1. LiMg₃Pb₂ [Pn3̄m]: r²SCAN density 5.22 g/cm³, energy above competing phases 46 meV/atom, cohesive energy 2.24 eV/atom, states at Fermi level 0.43 per eV per atom
2. Lu₂MoO₆ [C2/c]: G0W0 from r²SCAN, before the exciton computed band gap by G0W0, before the exciton 3.92 eV
3. CaNd2ZrN4 [Fmm2]: r²SCAN static dielectric constant 34
4. Y6In3O2 [I4/mmm]: r²SCAN volume 25 Å³ per atom
5. defect chalcopyrite cadmium aluminum selenide: Boltzmann equation in r²SCAN+rVV10 share of the lattice thermal conductivity that is tunnelling between modes at 300 K by the Boltzmann equation in r2SCAN 1.10 %, ratio of the best direction's lattice thermal conductivity to the worst's at 300 K by the Boltzmann equation in r2SCAN 1.03, lattice thermal conductivity in its worst direction at 300 K by the Boltzmann equation in r2SCAN 4.80 W/(m K), mean width of the phonons, as a share of their frequency, at 300 K by the Boltzmann equation in r2SCAN 1.02 %, mean lattice thermal conductivity at 300 K by the Boltzmann equation in r2SCAN 4.84 W/(m K), mean lattice thermal conductivity in r2SCAN with dispersion forces at 300 K in grains of 20 nm 1.31 W/(m K)
6. CaGaON [Pca21], temperature: 300, mass of: Ga, mass: 114.8: Boltzmann equation in r²SCAN, with Ga's mass set to 114.8 mean lattice thermal conductivity at 300 K by the Boltzmann equation in r2SCAN, with one element's mass changed 7.18 W/(m K), lattice thermal conductivity in its best direction at 300 K by the Boltzmann equation in r2SCAN, with one element's mass changed 8.41 W/(m K), lattice thermal conductivity in its worst direction at 300 K by the Boltzmann equation in r2SCAN, with one element's mass changed 5.58 W/(m K), ratio of the best direction's lattice thermal conductivity to the worst's at 300 K by the Boltzmann equation in r2SCAN, with one element's mass changed 1.51, mean lattice thermal conductivity with one isotope of each element at 300 K by the Boltzmann equation in r2SCAN, with one element's mass changed 7.27 W/(m K), mean width of the phonons, as a share of their frequency, at 300 K by the Boltzmann equation in r2SCAN, with one element's mass changed 2.44 %
7. Bi₂O₅Ti [Cmc2₁]: HSE06 computed least direct gap 3.89 eV
8. HoCrO3 [Pnma], temperature: 300: HSE06 share of the heat-carrying phonons' scattering that is by four-phonon collisions at 300 K by the Boltzmann equation in HSE06 8.6 %, free path beyond which half of the heat is carried at 300 K by the Boltzmann equation in HSE06 91.9 nm
9. As₂CaNiO₇(0 0 1) surface [P2₁/c]: r²SCAN+U surface energy 0.9 J/m²
10. Ge₂KN₃ [Cmc2₁]: r²SCAN+rVV10 computed least direct gap 2.35 eV
11. Ruddlesden-Popper Ba2SnO4 [I4/mmm]: r²SCANh formation energy -2.6 eV per atom
12. monoclinic germanium phosphide [C2/m]: r²SCAN+D4 net magnetic moment 0.0 μB per atom
13. CuO₆SrTe₂ [C2/c]: r²SCAN+U bulk modulus 49 GPa
14. bismuth telluroiodide [P3m1]: r²SCAN electronic permittivity by r2SCAN 10.47 [measured: electronic permittivity = 19 (in the basal plane)]
15. InAlAs2 [R3m]: Boltzmann equation in the hybrid HSE06 share of the lattice thermal conductivity that is tunnelling between modes in HSE06 at 300 K 0.21 %, ratio of the best direction's lattice thermal conductivity to the worst's at 300 K by the Boltzmann equation in HSE06 1.32, lattice thermal conductivity in its worst direction at 300 K by the Boltzmann equation in HSE06 21.78 W/(m K), mean width of the phonons, as a share of their frequency, in HSE06 at 300 K 0.5 %, mean lattice thermal conductivity at 300 K by the Boltzmann equation in HSE06 26.41 W/(m K)
16. Ga4Te3 [Pnnm]: perturbation theory (r²SCAN) electronic permittivity, as AMSET was given it 17.6